DFT results

| compound | symmetry | case | measured | functional | remark | result |
|---|---|---|---|---|---|---|
| Li3Sb | Fm-3m | - | - | DFT-PBEsol | without LO-TO splitting | top optical phonon 342 cm-1 |
| Ti2AlN MAX phase | - | (0001)-plane biaxial strain: +1%, cell clamped out of plane | - | DFT-PBEsol | - | mean distance to the nearest neighbour 2.262 Å; shortest distance from Ti to its first shell of neighbours 2.073 Å; longest distance from Ti to its first shell of neighbours 2.073 Å |
| Ga3BAs4 | No. 215 | - | - | DFT (LDA) | - | energy of formation -0.13 eV/atom |
| VNbCO | No. 156 | - | - | DFT (r2SCAN) | - | phonon-limited resistivity at 300 K 27.2 μΩ cm |
| PbZnS2 | P-4m2 | - | - | hybrid DFT (HSE06) | - | theoretical smallest direct gap 2.289 eV |
| boron nitride | No. 187 | -1% (0001) biaxial strain | unstrained BN (F-43m): volume 5.91 Å³/atom (diffraction) | rev-vdW-DF2 | - | volume 8.7 Å³/atom |
| CdMgS2 | No. 156 | - | - | hybrid DFT (HSE06) | - | theoretical smallest direct gap 3.115 eV |
| W4Mo | No. 166 | - | - | PET-OMAD-S (machine-learned potential) | - | energy of formation 0.00 eV/atom |
| Ti | P6/mmm | at 3 GPa | - | MEAM (force field) | without LO-TO splitting | top optical phonon 263 cm-1 |
| ScGaAl2N4 | R3m | - | - | DFT-PBEsol | - | mean electron mass 0.53 m_e |
| nitratine (NaNO3) | R-3c | at 2.5 GPa | - | DFT-PBEsol | doubtful | hole mass (harmonic mean over directions) 6.498 m_e |
| LaPdPb2 | No. 123 | - | - | PET-OMAD-S (machine-learned potential) | doubtful: the cell and its end members may not have kept one structure | energy of mixing from LaPb3 and LaPd3 in the Pm-3m structure 24.56 meV/atom |